[DFT (r2SCAN)] Al3SbTe2 (C2/m): average volume per atom = 24.4 A^3/atom
[hybrid DFT (HSE06)] RhSn2 (I4/mcm): average volume per atom = 19.4 A^3/atom [experimental value: volume 19.25 Å³/atom (diffraction)]
[DFT (r2SCAN)] Cs2Ba2AsSb (P4mm), at 2 GPa: average volume per atom = 44.0 A^3/atom
[DFT (PBEsol)] TiGa2 (Cmmm) (remark: doubtful: the cells may differ in a second way, such as a distortion that only some of them made, so their differences needn't come from the stated change): average volume per atom = 15.3 A^3/atom
[optB88-vdW] HfNb2Al (P4/mmm): average volume per atom = 18.5 A^3/atom
[DFT (r2SCAN)] MgScIrPt (F-43m): average volume per atom = 16.0 A^3/atom
[DFT (PBEsol)] VRuCoSi3 (R3m), -2% biaxial strain in the (0001) plane: average volume per atom = 13.5 A^3/atom
[DFT (PBEsol)] IrAsS (Pca21): average volume per atom = 16.0 A^3/atom
[PET-OMat-S (machine-learned potential)] HfCo3Zn2 (P4/mmm): average volume per atom = 13.2 A^3/atom
[WC] alpha-titanium, +1.5% biaxial strain in the (10-10) plane: average volume per atom = 17.0 A^3/atom [experimental value: unstrained Ti (P63/mmc): volume 17.66 Å³/atom (diffraction)]
[DFT (PBEsol)] tetragonal YNbO4 (I41/a): average volume per atom = 12.1 A^3/atom [experimental value: YNbO4 (C2/c): volume 12.36 Å³/atom (diffraction)]
[EAM (force field)] AlZr (P4/nmm) (remark: doubtful: it relaxed to a cell whose proportions differ from the given one's by over 8%): average volume per atom = 20.6 A^3/atom
[DFT (r2SCAN)] LaPt2Si (R-3m): average volume per atom = 20.3 A^3/atom
[r2SCAN+D3(BJ)] TiTa2Sb (P42/mmc): average volume per atom = 17.8 A^3/atom
[hybrid DFT (HSE06)] Cu4Zn2Si2SeS7 (Pm): average volume per atom = 18.7 A^3/atom
[vdW-DF-C09] AlRhF6 (R-3), -3% uniaxial strain along [1-100]: average volume per atom = 10.5 A^3/atom
[DFT (PBEsol)] VPbO2 (R-3m), +1% uniaxial strain along [1-100]: average volume per atom = 14.2 A^3/atom
[optB86b-vdW] alpha-tantalum: average volume per atom = 18.0 A^3/atom [experimental value: volume 18.06 Å³/atom (diffraction)]
[SCAN+rVV10] Sr3STe2 (I4/mmm): average volume per atom = 34.1 A^3/atom
[PET-OMAD-S (machine-learned potential)] RbNaAuSb (Ama2): average volume per atom = 31.3 A^3/atom
[MS1] ScRuGa5 (P4/mmm): average volume per atom = 16.9 A^3/atom
[DFT (r2SCAN)] Ca2Pd3Ge (R-3m): average volume per atom = 18.7 A^3/atom
[DFT (r2SCAN)] PbSc2RuO6 (R3), -1% biaxial strain in the (0001) plane: average volume per atom = 12.6 A^3/atom
[r2SCAN+SOC] Ga5AlPN5 (P3m1): average volume per atom = 12.5 A^3/atom
[DFT-LDA] Ru4CoAl5 (P4/mmm): average volume per atom = 12.6 A^3/atom
[OFR2] lutetium monosilicide (LuSi) (Cmcm): average volume per atom = 19.5 A^3/atom
[rev-vdW-DF2] Ta4AlGe (I422): average volume per atom = 17.0 A^3/atom
[DFT-LDA] PbMgS2 (R-3m): average volume per atom = 20.9 A^3/atom
[SCAN+rVV10] CsGeAs (P3m1): average volume per atom = 30.8 A^3/atom
[DFT (r2SCAN)] Al5AsSb4 (Imm2), at 0.5 GPa: average volume per atom = 27.9 A^3/atom
[DFT (r2SCAN)] TaPt2Cu (Pmmm): average volume per atom = 14.9 A^3/atom
[HISS] YPt2Zn (P4/mmm): average volume per atom = 17.4 A^3/atom